First-principles data

* Cs3KAs2O5 [Cm, no. 8]: r²SCAN 5p-projected electron count per Cs site in the occupied bands 5.9, occupied Cs 5p band center relative to the valence band maximum -7.83 eV, 3p-projected electron count per K site in the occupied bands 6.0, occupied K 3p band center relative to the valence band maximum -13.48 eV, 4s-projected electron count per As site in the occupied bands 1.2, occupied As 4s band center relative to the valence band maximum -7.27 eV
* LuFe4Al8 [I4/mmm]: r²SCAN mean atomic volume 14.4 Å³/atom [experiment: volume = 14.77 Å³/atom (diffraction)]
* Ca2LaRhO6 [P2_1/c, no. 14]: r²SCAN density of electronic states at εF 0.16 per eV per atom
* Hf4Co3Cu [Pmm2, no. 25]: r²SCAN average Bader volume per Hf atom 14.5 Å³, average Bader volume per Co atom 17.7 Å³, average Bader volume per Cu atom 17.3 Å³
* SrCa5Mn4Ga2O16 [Pm, no. 6]: HSE06 calculated spin-resolved band gap (one channel) 4.22 eV
* TlHgAsS3 [Cmce, no. 64]: r2SCAN+rVV10 occupied As 4s band center relative to the valence band maximum -10.79 eV, 4p-projected electron count per As site in the occupied bands 2.8, 3p-projected electron count per S site in the occupied bands 4.6, occupied S 3p band center relative to the valence band maximum -2.55 eV
* AmTiO3Cl [C2/m, no. 12]: r²SCAN Cl NQCC (absolute value) 5.37 MHz, frequency of the uppermost Cl NQR line 2.78 MHz
* SrLaAu2Ge2 [Imm2, no. 44]: r²SCAN shortest Au–Ge distance 2.56 Å, shortest La–Ge distance 3.30 Å, shortest Sr–Ge distance 3.32 Å